DFT results

We ran rev-vdW-DF2 on BTe [R-3m] and found that its calculated min. direct gap is 2.326 eV. We ran DFT-r2SCAN on Y2LuAlO6 [R-3] and found that its calculated min. direct gap is 4.745 eV. We ran DFT-r2SCAN on K2MgH3F [Immm] and found that its calculated min. direct gap is 4.475 eV. When RbLiBr2 [Immm] (+1.5% strain along [100], no Poisson relaxation) is calculated with DFT-PBEsol, the calculated min. direct gap is 4.088 eV. When BaMn2Bi2 [I4/mmm] is calculated with HISS, the calculated min. direct gap is 1.056 eV and the largest on-site spin moment is 4.693 μB. Measurements on BaMn2Bi2 (I4/mmm) find an ordered moment of 3.83 μB (for Mn, at 4 K, by neutron diffraction, on a single crystal). We ran B3LYP on CdZn3S4 [Amm2] (ε_biax = +0.8% in the (001) plane) and found that its calculated min. direct gap is 3.107 eV. When Cd0.25Zn0.75S (alloy, P63mc) is measured, the band gap is 3.2 eV (film, optical absorption). We ran WC on SnSiO4 [Cmmm] (ε_biax = -3% in the (001) plane) and found that its calculated min. direct gap is 2.657 eV. When Mg3SnS2Te2 [P3m1] (external pressure of 6 GPa) is calculated with r²SCAN+SOC, the calculated min. direct gap is 1.090 eV. We ran r²SCAN+D3(BJ) on Ga4TeSeS2 [R3m] and found that its calculated min. direct gap is 0.840 eV. When CdHgS2 [P-4m2] (external pressure of 8 GPa) is calculated with r²SCAN+D4, the calculated min. direct gap is 0.756 eV. When ZnTlAlSe3Te [P1] is calculated with DFT-HSE06, the calculated min. direct gap is 1.416 eV. When ZrS2 [P63mc] is calculated with r²SCAN+rVV10, the calculated min. direct gap is 1.835 eV. When Ag2B2TeS2Se [C2] (ε_biax = +3.6% in the (001) plane) is calculated with DFT-r2SCAN, the calculated min. direct gap is 1.786 eV. We ran DFT-r2SCAN on Ag3SO4F [P-43m] (in the Ag3SeO4F lattice) and found that its calculated min. direct gap is 2.250 eV. When Y2Se3 [C2/m] (ε_biax = +3% in the (001) plane) is calculated with DFT-HSE06, the calculated min. direct gap is 2.477 eV, the E_strain is 13.64 meV/atom and the ⟨σ∥⟩ (tension positive) is 2.412 GPa. When CsLuO2 [P63/mmc] is calculated with B3PW91, the calculated min. direct gap is 4.732 eV.